Cr3 Ir2 Pt1 Zr6 [Cmmm]; TM (remark: doubtful: it includes the strain energy of another functional's geometry); E_f -0.37 eV atom⁻¹
NbTiAl [Imma], on the lattice of NbVAl; r2SCAN+rVV10; N(E) within ~0.2 eV of E_F 0.856 states/eV per atom
ZrSnO4 [Cmmm], at 4 GPa; GGA-PBEsol (remark: without LO-TO splitting); highest Γ-point phonon frequency 769 1/cm
ordered NiSn1.25Ge0.75 [P-43m], uniaxially strained by +1.6% along [001]; r2SCAN meta-GGA; density 7.847 g/cm³; average nearest-neighbor distance 2.605 Å; shortest center-to-vertex distance in the Sn coordination polyhedron 2.574 Å; largest Sn–ligand distance in the first coordination shell 2.666 Å; mean strain normal to the load axis -0.446 %
Ba1 Mg1 O6 W1 Y1 [Cm]; HSE06 hybrid DFT; E_f -2.65 eV atom⁻¹
KAg2RhF6 [R-3]; PBEsol+DMFT; maximum short-time (τ = 0) d-shell moment 0.810 μ_B
Au1 In1 Sn1 [Ima2]; vdW-DF-C09; atomic volume 22.9 Å³/atom
Ba1 Nb1 O6 Sc1 Sr1 [Cm], under biaxial strain of +0.5% in the (001) plane; PET-MAD-S 1.6 (machine-learned potential); atomic volume 13.7 Å³/atom
HfTaMoRu [P4mm]; TPSS; theoretical band gap 0.00 eV
Ir1 Ta1 [Pnma]; LDA (VWN); N(E) within ~0.2 eV of E_F 0.482 states/eV per atom
Ag3 Sb1 [Pmmn]; r2SCAN-L; atomic volume 19.9 Å³/atom; vs expt.: volume = 19.03 Å³/atom (diffraction)
Bi1 Mg1 O3 [R-3], under biaxial strain of +2% in the (10-10) plane; r2SCAN meta-GGA; theoretical band gap 0.96 eV
Ag1 Al3 Cu2 O6 [C2/m]; PBEsol+DMFT; theoretical band gap 2.93 eV
Zr4CdSiC2 [P-6m2]; GGA-PBEsol; bulk modulus B 133 GPa
Ag2 Al1 La2 [Immm]; GGA-PBEsol; density 7.039 g/cm³; average nearest-neighbor distance 2.902 Å; lattice parameter along the a axis 4.525 Å; lattice parameter b 5.920 Å; unit-cell parameter c 9.167 Å; ⟨d_NN⟩ (La site, 15-fold coordination) 3.491 Å
ordered PbSe0.75Te0.25 [Cmmm]; WC; theoretical minimum direct band gap 0.179 eV
BaVF6 [R-3m]; GGA-PBEsol; magnetic moment 0.12 μB per atom
Al3 As6 Ga2 In1 [P3m1], biaxially strained by +4.5% in the (0001) plane, cell otherwise fixed; GFN1-xTB (tight binding) (remark: without LO-TO splitting); highest Γ-point phonon frequency 321 1/cm
In3Ga2AsP4 [R3m]; r2SCAN meta-GGA; E_f -0.38 eV atom⁻¹
LiCuAl2Se4 [I-42m]; WC (remark: doubtful); direction-averaged hole mass m_h (harmonic mean) 0.574 m_e
ordered HgS0.5Se0.5 [P3m1]; Stillinger-Weber (force field); θ_D^el 182.8 K
delta′-Ti2N, under biaxial strain of +1% in the (001) plane; r2SCAN meta-GGA; lattice parameter along the a axis 4.170 Å; unit-cell parameter c 8.801 Å; density 4.763 g/cm³; average nearest-neighbor distance 2.039 Å; shortest center-to-vertex distance in the N coordination polyhedron 2.039 Å; largest N–ligand distance in the first coordination shell 2.091 Å; vs expt.: unstrained Ti2N (P42/mnm): density = 4.91 g/cm³ (X-ray density); unstrained Ti2N (α, tetragonal, I41/amd): a = 4.14, c = 8.805 Å
ordered Ba0.5Ca0.5S [R-3m], using the SrCaS2 cell parameters; HSE06 hybrid DFT; theoretical minimum direct band gap 3.303 eV
Ag1 B1 Hg2 Se4 [Pmn2_1]; BEEF-vdW; atomic volume 25.7 Å³/atom
Au1 Cl1 Cs2 [Cmcm]; PET-MAD-S 1.6 (machine-learned potential) (remark: without LO-TO splitting); highest Γ-point phonon frequency 133 1/cm
Ag1 Ga1 Sc1 [P-6m2], uniaxially strained by +0.75% along [1-100]; DFT-LDA; atomic volume 17.3 Å³/atom
Ti2CrN [R-3m]; PET-OMat-S (machine-learned potential); atomic volume 12.3 Å³/atom
As3 Ga6 N2 Sb1 [P1]; HSE06 hybrid DFT; N(E) within ~0.4 eV of E_F 0.028 states/eV per atom; enthalpy of mixing ΔH_mix from the Imm2 end members Ga3NAs2 and Ga3NSb2 17.02 meV atom⁻¹
In3 Pd2 [P-3m1], uniaxially strained by -1% along [11-20]; HSE06 hybrid DFT (remark: doubtful: differences from other cells or methods may come from unequal k-meshes, smearings or other settings; without LO-TO splitting); highest Γ-point phonon frequency 184 1/cm
Ag; HSEsol+SOC; N(E) within ~0.4 eV of E_F 0.227 states/eV per atom
S3 Se3 Sn2 V1 [R3], biaxially strained by +2.4% in the (0001) plane, cell otherwise fixed; rVV10; theoretical band gap 0.00 eV
Rh1 Ta5 [P4/mmm], under biaxial strain of +1% in the (001) plane; GGA-PBEsol (remark: without LO-TO splitting); highest Γ-point phonon frequency 186 1/cm